First-principles data

formula & space group & system & method & remark & result & experiment \\
\hline
B1 HfN & - & - & SevenNet-l3i5 (machine-learned potential) & - & shear modulus (VRH average) 117.9 GPa; Young's modulus (Voigt–Reuss–Hill average) 307.2 GPa; c11 487.9 GPa; c12 145.3 GPa; c44 91.47 GPa; Poisson's ratio from the Hill-averaged bulk and shear moduli 0.303 & shear modulus = 202 GPa (cubic), Young's modulus = 411 GPa (rock salt), C11 = 679 GPa (295 K, neutron scattering), C12 = 119 GPa (295 K, neutron scattering), C44 = 150 GPa (295 K, neutron scattering), Poisson's ratio = 0.25 (cubic) \\
IrO2 & P42/mnm & (001) surface, 7.9 Å film & PBEsol & - & surface energy σ 2.83 J m⁻² & - \\
MnP-type NiSi (001) & - & 5.6 Å film & PBE & - & density of states N(E) averaged over approximately EF ± 0.2 eV 0.645 states/eV per atom & - \\
ordered Al0.75Ga0.25P & No. 8 & - & PBEsol & - & shortest interatomic distance 2.361 Å & - \\
Ga2NP & No. 160 & - & optB88-vdW & - & density of states N(E) averaged over approximately EF ± 0.2 eV 0.080 states/eV per atom & - \\
monoclinic BaBiO3 & C2/m & N substituting for O (3-fold site), 16.7% N & PBEsol & - & density of states N(E) averaged over approximately EF ± 0.4 eV 0.158 states/eV per atom & - \\
ordered CoGe0.5Si0.5 (100) & No. 4 & 4.5 Å film & CHGNet 0.3.0 (machine-learned potential) & - & surface energy σ 0.85 J m⁻² & - \\
InBP2 & R3m & (11-20) surface, 3.6 Å film & PBEsol & - & surface energy σ 0.25 J m⁻² & - \\
CaMg2S3O12 & No. 176 & - & r2SCAN & - & cell volume per atom 12.2 A^3/atom & - \\
CsRbPtCl6 & F-43m & (110) surface, 11.0 Å film & PBEsol & doubtful: it includes the strain energy of another functional's geometry & surface energy σ 0.16 J m⁻² & - \\
HfSSe & No. 10 & two-dimensional crystal, 2 layers & LDA & - & valence band maximum below the vacuum level 5.97 eV & - \\
PdPtSTe & No. 160 & - & rev-vdW-DF2 & - & ΔHf -0.26 eV/atom & - \\
ordered WS0.5Se1.5 & No. 12 & two-dimensional crystal, 2 layers & LDA & - & valence band maximum below the vacuum level 5.51 eV & - \\
BiAuO3 & No. 40 & - & PBE & doubtful: it includes the strain energy of another functional's geometry & ΔHf -0.72 eV/atom & - \\
3C-SiC & F-43m & - & PBE0@PBE & - & calculated bandgap 2.87 eV & band gap = 2.2 eV (3C, bulk) \\
PdZn (11-20) & No. 166 & 5.7 Å film & PBEsol & - & density of states N(E) averaged over approximately EF ± 0.2 eV 0.454 states/eV per atom & - \\